DFT results

Mo3Ni (Pm-3n) (non-spin-polarized) was studied in r2SCAN, where its atomic volume equals 14.3 Å^3/atom.
Cd2OSe (I-42d) was studied in r2SCAN, where its atomic volume equals 21.6 Å^3/atom.
As measured, BiO2 (C2/c) has a volume of 13.98 Å³/atom (diffraction). BiO2 (C2/c) was studied in r2SCAN, where its atomic volume equals 14.3 Å^3/atom.
In experiments on PdSe2 (Pbca), the volume is 21.20 Å³/atom (diffraction). orthorhombic PdSe2 (Pbca) was studied in r2SCAN, where its atomic volume equals 23.1 Å^3/atom.
InTaSe2 (P-6m2) was studied in r2SCAN+rVV10, where its atomic volume equals 22.2 Å^3/atom.
Pd2Te (Cmc2_1) was studied in r2SCAN, where its atomic volume equals 18.6 Å^3/atom.
Within r2SCAN, Rh2Ta9S6 (P-62m) is found to have an atomic volume of 18.6 Å^3/atom.
Cd24ZnBe7O32 (Cm) was studied in HSE06, where its atomic volume equals 13.4 Å^3/atom.
Within r2SCAN, FeCo3Ga2 (P4/mmm) is found to have an atomic volume of 11.6 Å^3/atom.
Hf2Nb2C3 (C2/m) was studied in r2SCAN, where its atomic volume equals 13.4 Å^3/atom.
Within r2SCAN+U, Gd7Ti8O26 (P1) is found to have an atomic volume of 13.0 Å^3/atom.
UCu5Al7 (Imm2) was studied in r2SCAN, where its atomic volume equals 14.8 Å^3/atom.
Within r2SCAN, LiPd7 (Fm-3m) is found to have an atomic volume of 14.6 Å^3/atom.
Within r2SCAN, SmSbO4 (P21/c) is found to have an atomic volume of 13.0 Å^3/atom.
In experiments on ZrIrSn (P-62m), the volume is 18.88 Å³/atom (diffraction). ZrIrSn (P-62m) was studied in r2SCAN, where its atomic volume equals 19.3 Å^3/atom.
When HfGe2 (Cmcm) is measured, the volume is 18.03 Å³/atom (diffraction). ZrSi2-type HfGe2 was studied in r2SCAN, where its atomic volume equals 17.8 Å^3/atom.
Zr2Nb2Pt (I4/mmm) was studied in r2SCAN, where its atomic volume equals 19.0 Å^3/atom.
A15 V3Co was studied in r2SCAN, where its atomic volume equals 12.3 Å^3/atom.
Within r2SCAN+rVV10, FeTa2S6 (C2/m) is found to have an atomic volume of 20.2 Å^3/atom.
Within r2SCAN, BaIn2Te4 (Cccm) is found to have an atomic volume of 39.0 Å^3/atom.
In experiments on TiSi2 (Fddd), the volume is 14.14 Å³/atom (diffraction). Within PBEsol, C49-TiSi2 is found to have an atomic volume of 13.9 Å^3/atom.
In experiments on Al4C3 (R-3m), the volume is 11.42 Å³/atom (diffraction). Within r2SCAN, rhombohedral Al4C3 (R-3m) is found to have an atomic volume of 11.5 Å^3/atom.
Experiment gives Bi2Ti4O11 (C2/m) a volume of 12.24 Å³/atom (diffraction). Bi2Ti4O11 (C2/m) was studied in HSE06+D3, where its atomic volume equals 11.8 Å^3/atom.
YZrNi8B2 (P6/mmm) was studied in r2SCAN, where its atomic volume equals 11.8 Å^3/atom.
Within r2SCAN+rVV10, InAsTe3 (Cmc2_1) is found to have an atomic volume of 30.3 Å^3/atom.
TaP2 (C2/m) was studied in r2SCAN, where its atomic volume equals 15.9 Å^3/atom.
BaZnBi2 (I4/mmm) was studied in r2SCAN+rVV10, where its atomic volume equals 31.6 Å^3/atom.
In experiments on In6S7 (P21/m), the volume is 22.86 Å³/atom (diffraction). Within r2SCAN+rVV10, In6S7 (P2_1/m) is found to have an atomic volume of 22.9 Å^3/atom.
Within r2SCANh, MnSn7O16 (R-3) is found to have an atomic volume of 10.6 Å^3/atom.
As measured, AgAsO3 (Pca21) has a volume of 13.57 Å³/atom (diffraction). Within r2SCAN, AgAsO3 (P-1) is found to have an atomic volume of 14.6 Å^3/atom.
Within r2SCAN, Zr36N2F (P-3m1) (non-spin-polarized) is found to have an atomic volume of 22.1 Å^3/atom.
Within r2SCAN+rVV10, K2PbCl4 (Pbam) is found to have an atomic volume of 30.5 Å^3/atom.